Calculated properties

## GaAl6BN8 in P-4m2, (001) in-plane biaxial strain of +1%
HSE06+BSE results
refractive index at 589 nm with excitons: 2.250

## Gd3YIr6Ga2 in R3m
r²SCAN results
volume: 18 Å³ per atom

## HfPtNi2 in P4/mmm
PBEsol results
lowest optical phonon at the zone centre (negative if imaginary): 113.2 cm⁻¹

## ScIrGa in P-6m2
PBEsol results
elastic constant C13: 72.21 GPa
elastic constant C33: 209.9 GPa
elastic constant C44: 30.26 GPa
Drude plasma energy (mean over directions): 4.932 eV
Drude plasma energy (in the basal plane): 5.662 eV
Drude plasma energy (along c): 2.979 eV

## Cs4Na2AsP in P-6m2
r²SCAN results
lowest optical phonon at the zone centre (negative if imaginary): 30.46 cm⁻¹

## TaGeSe2 in P-6m2
HSE06 results
calculated band gap: 0.0 eV

## MgBe2Zn2Se5 in R3m
PBEsol results
formation energy: -0.8 eV per atom

## CdZn4S2Te3 in R3m
r²SCAN+SOC results
electron effective mass: 0.15 electron masses

## Ti6InSn in P-6m2
PBEsol results
remark: without LO-TO splitting
highest zone-center phonon: 272 cm⁻¹

## YCl in R-3m
HSE03 results
remark: doubtful: a missing or small moment may come from starting with too little spin, or none
density of states within about 0.2 eV of the Fermi level: 1.723 states/eV per atom
mean Fermi velocity: 1.057 10⁵ m/s

## Mg3CdO4 in P3m1
PBEsol results
calculated band gap: 1.1 eV

## Sc5Al3N8 in R-3m
AM05 results
calculated band gap: 0.3 eV

## WRh in Pmma, (010) in-plane biaxial strain of +2.4%
r²SCAN+SOC results
calculated band gap: 0.0 eV
measured: unstrained WRh (phase not stated): band gap 0 eV (a metal, no gap)

## ZrO2 in Pbca, constrained to the SnO2 lattice
PBEsol results
lowest optical phonon at the zone centre (negative if imaginary): 88.49 cm⁻¹
mean electronic relative permittivity: 4.847
long-wavelength refractive index (mean over directions): 2.202
measured: unstrained ZrO2 (phase not stated): electronic permittivity 4.8 (from refractive index squared), refractive index 2.17

## AlP in P4_2/mnm, constrained to the AlAs lattice
PBEsol results
remark: without LO-TO splitting
highest zone-center phonon: 394 cm⁻¹

## BaCdCu2Zn in I-4m2
HSE06 results
volume: 23 Å³ per atom

## InGa3Al4As8 in R3m, constrained to the InGa3Al4P8 lattice
HISS results
calculated band gap: 1.6 eV

## CuAl2-type In2Cu in I4/mcm
rMS-RPBEl results
density of states within about 0.2 eV of the Fermi level: 0.367 states/eV per atom

## InGa3PAs3 in Pmm2
r²SCAN results
lowest optical phonon at the zone centre (negative if imaginary): 55.85 cm⁻¹

## NaLiAgSb in F-43m
HSE06 results
calculated band gap: 0.7 eV

## β-WB in Cmcm, +1.2% uniaxial strain along [010]
PBEsol results
volume: 10 Å³ per atom
measured: unstrained WB (I41/amd): volume 10.27 Å³/atom (diffraction)

## BN in Fmm2, shear strain of +1.8% between the [001] and [010] directions
GLLB-SC results
calculated band gap: 6.1 eV
measured: unstrained BN (h-BN, P63/mmc): band gap 6.1 eV

## ZnGeN2 in R-3m
mBEEF results
volume: 10 Å³ per atom
measured: ZnGeN2 (Pna21): volume 11.40 Å³/atom (diffraction)

## CsIrSe2 in R3m
PBEsol results
bulk modulus: 64 GPa